Calculations on C6MoNbW4 in P-6m2 with GGA-PBEsol yield an atomic volume of 10.4 A^3/atom.

Calculations on rhombohedral potassium niobium oxide in R3m with MS2 yield an atomic volume of 13.3 A^3/atom. Experimentally, KNbO3 (P4mm) has a volume of 12.98 Å³/atom (diffraction).

Calculations on In2S6Zn3 in P3m1 with PBE+D3(BJ) yield an atomic volume of 21.3 A^3/atom. In experiments on it, the volume is 22.29 Å³/atom (diffraction).

Calculations on AlAs4Ga3 in P-4m2 with r2SCAN+D3(BJ) yield an atomic volume of 22.5 A^3/atom.

With GGA-PBEsol, we obtain for AuLiSnZn in F-43m (pressurized to 4.5 GPa) an atomic volume of 16.3 A^3/atom.

With GGA-PBE, we obtain for InN4Sc3 in Pmm2 an atomic volume of 13.9 A^3/atom.

With GGA-PBE, we obtain for FePt2Ni9 in Cmmm (+4.5% biaxial strain in the (001) plane) an atomic volume of 12.2 A^3/atom.

With GGA-PBE, we obtain for Cu5HgSbO6 in P-31c an atomic volume of 12.8 A^3/atom.

Calculations on CNTi2 in R-3m ((0001) biaxial strain, ε = -3%) with GGA-PBE yield an atomic volume of 9.5 A^3/atom.

Calculations on GeSi3O8 in Immm with GGA-PBE yield an atomic volume of 8.5 A^3/atom.

Calculations on MgZnO2 in P3m1 (-1% biaxial strain in the (0001) plane) with rigid-ion Morse (force field) yield an atomic volume of 11.8 A^3/atom.

With PET-OMat-S (machine-learned potential), we obtain for Co3FeNi in Cm an atomic volume of 11.0 A^3/atom.

Calculations on GeSn in I-4m2 (pressurized to 4 GPa) with GGA-PBEsol yield an atomic volume of 21.4 A^3/atom.

With PET-OMat-S (machine-learned potential), we obtain for ZrGeSi in C2/c (-3.6% uniaxial strain along [001]) an atomic volume of 17.3 A^3/atom.

Calculations on GaInTe2 in R3m with PBE+D3(BJ) yield an atomic volume of 32.5 A^3/atom.

With PET-OMat-S (machine-learned potential), we obtain for Cd2Co3N2Ni3 in Pmmm (uniaxially strained by +3% along [100]) an atomic volume of 11.6 A^3/atom.

With r²SCAN, we obtain for PtSe in P4_2/mmc an atomic volume of 21.6 A^3/atom.

With GGA-PBEsol, we obtain for ZrWTe8 in P422 (+2.4% uniaxial strain along [110]) an atomic volume of 29.3 A^3/atom.

With GGA-PBE, we obtain for SnP3 in R-3m (at 8 GPa) an atomic volume of 18.6 A^3/atom. Experiment gives SnP3 (R-3m) at ambient pressure a volume of 20.65 Å³/atom (diffraction).

Calculations on Ag3In in P-3m1 ((0001) biaxial strain, ε = +1.2%) with LAK yield an atomic volume of 21.3 A^3/atom. Experimentally, unstrained Ag3In (Pm-3m) has a volume of 17.79 Å³/atom (diffraction).

With MACE-MPA-0+D3(BJ) (machine-learned potential), we obtain for In4TeSe2S in R3m (-0.75% biaxial strain in the (0001) plane) an atomic volume of 30.1 A^3/atom.

With MACE-MPA-0+D3(BJ) (machine-learned potential), we obtain for cubic strontium tin oxide an atomic volume of 13.6 A^3/atom. In the lab, SrSnO3 (Pnma) shows a volume of 13.13 Å³/atom (diffraction).

Calculations on selenium disulphide (SeS2) in C2 ((010) biaxial strain, ε = +2%) with PBE+D3(BJ) yield an atomic volume of 24.1 A^3/atom.

With PBE+D3(BJ), we obtain for Mo3S8W in Imm2 an atomic volume of 17.3 A^3/atom.

Calculations on C3Hf3Mo2N3W in P31m ((0001) biaxial strain, ε = -2%) with GGA-PBEsol yield an atomic volume of 10.6 A^3/atom.

With GGA-PBE, we obtain for BaCoSb in Pnma an atomic volume of 30.7 A^3/atom.

Calculations on Cu2AlGaO4 in P-3m1 with GGA-PBE yield an atomic volume of 10.8 A^3/atom.

Calculations on TaVWN3 in Amm2 with PET-OMat-S (machine-learned potential) yield an atomic volume of 10.0 A^3/atom.

With PET-OMAD-S (machine-learned potential), we obtain for C5HfTi3W in R3m (uniaxially strained by +3% along [0001]) an atomic volume of 10.5 A^3/atom.

Calculations on calcite (calcium carbonate) ((0001) biaxial strain, ε = +0.8%) with GGA-PBEsol yield an atomic volume of 12.3 A^3/atom. In the lab, unstrained CaCO3 (R-3c) shows a volume of 12.20 Å³/atom (diffraction).

Calculations on Ga3AlB2P6 in Cm with PET-MAD-S 1.6 (machine-learned potential) yield an atomic volume of 17.1 A^3/atom.

With GGA-PBE, we obtain for cubic rubidium hexabromostannate(IV) ((110) biaxial strain, ε = -0.5%) an atomic volume of 36.7 A^3/atom.